Calculated properties

With rev-vdW-DF2, we obtain for Ge2Ga2O5 (P-3m1) an E_form of -1.34 eV per atom.
With DFT (LDA), we obtain for rhombohedral ordered Ge0.5Si0.5CrTe3 (R3) an E_form of -0.09 eV per atom.
With PBE+rVV10L, we obtain for trigonal ordered HgSe0.5Te0.5 (P3m1) an average volume per atom of 33.1 Å³ per atom.
Experiment gives RbBr (cubic, Fm-3m) a density of 3.35 g/cm³ (298 K). With DFT (PBEsol), we obtain for B2 rubidium bromide a theoretical density of 4.057 g/cm3, a mean distance to the closest neighbouring atom of 3.529 Å, a unit-cell parameter a of 4.075 Å and a shortest interatomic distance involving Rb of 3.529 Å.
Calculations on rhombohedral GaInNAs (R3m) with RPBE yield a density of states at the Fermi level of 0.113 states/eV per atom.
Calculations on tetragonal Ga3PAs2 (I-4m2) with DFT (PBEsol) yield an average electron effective mass of 0.05 m₀.
With DFT (PBEsol), we obtain for TlInClBr (P4mm) an average volume per atom of 27.9 Å³ per atom.
Calculations on cubic cesium lead fluoride (Pm-3m) (-1.5% biaxial strain parallel to (001)) with HSE06@PBE yield a computed band gap Eg of 3.43 eV.
Calculations on tetragonal W2Ta (I4/mmm) (cell parameters taken from TaNi2) with DFT (r2SCAN) yield a density of states N(E) averaged over approximately EF ± 0.2 eV of 0.436 states/eV per atom and a ⟨vF⟩ of 8.257 10⁵ m/s.
Calculations on low-temperature lithium arsenate (uniaxial strain ε = +2.4% along [001]) with PET-OMAD-S (machine-learned potential) yield an E_strain of 2.110 meV/atom and a uniaxial stress σ (positive in tension) of 2.621 GPa.
With DFT (PBEsol), we obtain for cubic WNiSrBaO6 (F-43m) (uniaxial strain ε = -1.6% along [001]) a total magnetic moment per atom of 0.20 μB/atom.
With DFT (LDA), we obtain for tetragonal Sn3CuO4 (P4mm) (+3% biaxial strain parallel to (100)) a density of states N(E) averaged over approximately EF ± 0.2 eV of 0.214 states/eV per atom and an average in-plane stress (tensile positive) of 2.078 GPa.
Calculations on orthorhombic Hf2PbSrSe6 (Amm2) with MACE-MPA-0 (machine-learned potential) yield an E_form of -1.21 eV per atom.
With DFT (r2SCAN), we obtain for trigonal AlIn2As2Sb (P3m1) (at 2 gigapascals) a unit-cell parameter a of 4.269 Å, a unit-cell parameter c of 10.56 Å, a theoretical density of 5.264 g/cm3, a mean distance to the closest neighbouring atom of 2.592 Å, a shortest center-to-vertex distance in the In coordination polyhedron of 2.599 Å and a distance from indium to the furthest atom in its first coordination sphere of 2.717 Å.
Calculations on BaIn2 (P4/nmm) (-4.5% uniaxial strain along [110], other dimensions held) with hybrid DFT (HSE06) yield a computed band gap Eg of 0.00 eV.
Calculations on trigonal K3Sb2Cl9 (P321) with DFT (PBEsol) yield a hole eff. mass (directional harmonic avg.) of 0.786 m₀.
Calculations on Rh (rhodium) with DFT (PBE) yield a density of states N(E) averaged over approximately EF ± 0.2 eV of 1.285 states/eV per atom and a ⟨vF⟩ of 6.165 10⁵ m/s.
Calculations on tetragonal ordered In0.5Ga0.5N (P-4m2) with DFT (PBE) yield a G_VRH of 71.70 GPa, a VRH-averaged elastic modulus E of 184.1 GPa, a second-order elastic constant C11 of 260.1 GPa, a second-order elastic constant C12 of 49.72 GPa and a second-order elastic constant C13 of 114.4 GPa.
As measured, unstrained MnS (F-43m) has a volume of 21.95 Å³/atom (diffraction). Calculations on MnS (I-4m2) (+2% biaxial strain in the (001) plane) with DFT (PBEsol) yield an average volume per atom of 19.5 Å³ per atom.
Calculations on cubic RuSi2 (Fm-3m) with DFT (PBE) (remark: without LO-TO splitting) yield a highest optical phonon frequency at Γ of 251 cm^-1.
Calculations on Ta2W3C2N3 (P3m1) (+1% biaxial strain in the (0001) plane) with DFT (PBE) yield a density of states N(E) averaged over approximately EF ± 0.2 eV of 0.167 states/eV per atom, an E_strain of 5.218 meV/atom and an average in-plane stress (tensile positive) of 7.816 GPa.
Calculations on ZrTiO4 (Pmn21) with rigid-ion Morse (force field) yield an average volume per atom of 19.3 Å³ per atom.
Calculations on trigonal Hf3S4Se2 (P-3m1) (-1% biaxial strain parallel to (0001)) with PBE+D3(BJ) yield a lowest q = 0 optical phonon frequency ν_opt (minus sign if imaginary) of 20.76 cm^-1.
Calculations on hexagonal In3CoLu2 (P63/mmc) (AFM, alternating (0001) planes) with DFT (PBEsol) yield a total magnetic moment per atom of 0.00 μB/atom.